When ZrGeTe (P4/nmm) is calculated with PBEsol, the formation energy is -0.9 eV per atom.

We ran r2SCAN+D3(BJ)-ATM on Cs2MgI2Cl2 (I4/mmm) (-0.75% uniaxial strain along [100]) and found that its lowest optical phonon at the zone centre (negative if imaginary) is 37.48 cm⁻¹, its mean electronic relative permittivity is 3.037 and its long-wavelength refractive index (mean over directions) is 1.743.

When Li2O (Fm-3m) is measured, the band gap is 8.0 eV. When Li<sub>2</sub>O (Fm-3m) is calculated with HSE06, the computed band gap is 6.7 eV.

When Mn<sub>2</sub>FePb (F-43m) is calculated with r2SCAN (remark: not the ground state), the density of states within about 0.2 eV of the Fermi level is 1.088 states/eV per atom, the mean Fermi velocity is 2.458 10⁵ m/s, the spin polarisation near the Fermi level is -72.24 % and the largest spin moment on one atom is 3.930 μB.

When La<sub>2</sub>PTe (P4/mmm) is calculated with r2SCAN, the resistivity at 300 K is 24 μΩ cm.

We ran HSE06 on In2Ga2AlN5 (I-4m2) (remark: doubtful: it includes the strain energy of another functional's geometry) and found that its formation energy is -0.4 eV per atom.

We ran AM05 on Mg3RhCu2 (P-3m1) and found that its formation energy is -0.2 eV per atom.

When Zr<sub>2</sub>MoRh (Fm-3m) is calculated with PBEsol+SOC, the density of states within about 0.2 eV of the Fermi level is 0.831 states/eV per atom and the mean Fermi velocity is 3.753 10⁵ m/s.

We ran optB86b-vdW on YNiCdSi<sub>2</sub> (I-4m2) and found that its volume is 17 Å³ per atom.

We ran rVV10 on MoWTe4 (Pmm2) and found that its volume is 29 Å³ per atom.

We ran optB88-vdW on AlP3 (R-3m) (remark: doubtful: it includes the strain energy of another functional's geometry) and found that its formation energy is -0.3 eV per atom.

We ran PET-OMat-S (machine-learned potential) on Zr<sub>2</sub>TiPdSi<sub>4</sub> (Pm) and found that its shear modulus (Hill average) is 50.54 GPa, its Young's modulus (Hill average) is 134.9 GPa, its Poisson's ratio (Hill average) is 0.335, its longitudinal speed of sound in a polycrystal is 5.971 km/s, its transverse speed of sound in a polycrystal is 2.976 km/s and its elastic Debye temperature is 391.8 K.